We ran DFT-PBE on RhCo$_3$ in #65 (+1.6% biaxial strain in the (010) plane) and found that its lattice constant a is 5.222 Å, its lattice constant b is 7.026 Å, its lattice constant c is 2.627 Å, its density is 9.639 g/cm³, its mean distance to the nearest neighbour is 2.552 Å and its shortest distance from Co to its first shell of neighbours is 2.552 Å. When Hf$_2$SSe$_3$ in #156 (-1% biaxial strain in the (0001) plane) is calculated with B3LYP, the computed smallest direct gap is 2.324 eV. In the lab, unstrained Hf2SSe3 (alloy, P-3m1) shows a band gap of 1.35 eV (300 K, optical absorption edge). When gallium phosphate in #82 is calculated with DFT-r2SCAN, the bulk modulus is 28 GPa. We ran DFT-PBE on HAuO$_2$ in #31 (at 10 GPa) and found that its volume is 9.6 Å³/atom. When rutile HfO2 in P42/mnm (at 12 GPa) is calculated with DFT-PBE (remark: without LO-TO splitting), the highest zone-center phonon frequency is 839 cm-1. When HfO2 (P21/c) at ambient pressure is measured, the highest zone-centre phonon is 773 cm⁻¹ (Raman scattering). When a 2D sheet of niobium diselenide is calculated with DFT (LDA) (remark: without LO-TO splitting), the highest zone-center phonon frequency is 296 cm-1. When HgZnSTe in P3m1 is calculated with SevenNet-0 (machine-learned potential), the elastic constant C44 is 12.33 GPa. When Mn$_2$HfTiO$_6$ in #146 is calculated with DFT-PBE, the lattice constant a is 5.295 Å, the lattice constant c is 14.46 Å, the density is 6.132 g/cm³ and the mean distance to the nearest neighbour is 2.005 Å. When Sr$_3$HfTi$_2$O$_9$ in #164 is calculated with mBJ, the computed smallest direct gap is 3.546 eV. When Ga$_4$Al$_2$N$_3$P$_3$ in #8 (-3% biaxial strain in the (100) plane) is calculated with DFT-PBEsol, the lattice constant a is 13.26 Å, the lattice constant b is 3.402 Å, the lattice constant c is 8.073 Å, the density is 4.416 g/cm³, the mean distance to the nearest neighbour is 2.045 Å and the shortest distance from Ga to its first shell of neighbours is 1.978 Å. When phi-AgIn$_2$ is calculated with MACE-MPA-0 (machine-learned potential), the volume is 23.3 Å³/atom. In the lab, it shows a volume of 22.17 Å³/atom (diffraction). We ran DFT-PBEsol on PtAgCuGa in Pmmm and found that its density of states within about 0.2 eV of the Fermi level is 0.396 states/eV per atom and its mean Fermi velocity is 6.758 10⁵ m/s. When MgZnO$_2$ in #141 (-0.5% uniaxial strain along [100]) is calculated with HSE06@PBE, the computed band gap is 3.77 eV. When Mg0.5Zn0.5O (alloy) is measured, the band gap is 4.5 eV (film, metastable solid solution). When antiperovskite La$_3$AlN is calculated with DFT-PBEsol, the Poisson's ratio (Hill average) is 0.239, the longitudinal speed of sound in a polycrystal is 4.703 km/s, the transverse speed of sound in a polycrystal is 2.755 km/s and the elastic Debye temperature is 309.3 K. We ran DFT-PBEsol on fcc vanadium dihydride and found that its volume is 6.0 Å³/atom. As measured, it has a volume of 6.49 Å³/atom (diffraction). We ran DFT-PBE on NaBiO$_2$ in #166 and found that its hole mass (harmonic mean over directions) is 2.570 m_e. We ran DFT-PBEsol on WTiO$_4$ in #65 (+3% shear strain between [010] and [100]) and found that its mean distance to the nearest neighbour is 1.969 Å, its shortest distance from W to its first shell of neighbours is 1.953 Å and its longest distance from W to its first shell of neighbours is 2.014 Å. When ScAlTe$_2$H$_2$ in #25 (at 12 GPa) is calculated with DFT-r2SCAN, the density of states within about 0.2 eV of the Fermi level is 0.160 states/eV per atom. We ran DFT-PBEsol on GeSi5C5Sn in Cm and found that its volume is 12.7 Å³/atom. When YInN$_2$ in #141 is calculated with MACE-MPA-0+D3(BJ) (machine-learned potential) (remark: without LO-TO splitting), the highest zone-center phonon frequency is 462 cm-1. We ran DFT-PBE on BaSrZr$_2$O$_6$ in #38 (+3% biaxial strain in the (010) plane) and found that its computed smallest direct gap is 3.283 eV. We ran DFT-PBE on WC-type niobium nitride and found that its volume is 10.9 Å³/atom. Experiment gives it a volume of 10.44 Å³/atom (diffraction). We ran AM05 on MgAu$_3$ in #221 and found that its volume is 17.2 Å³/atom. Experiment gives MgAu3 (Cmcm) a volume of 16.92 Å³/atom (diffraction). When Pt3NiGe2Si2 in Pm is calculated with DFT-PBE, the shortest distance from Ni to its first shell of neighbours is 2.428 Å and the longest distance from Ni to its first shell of neighbours is 3.041 Å.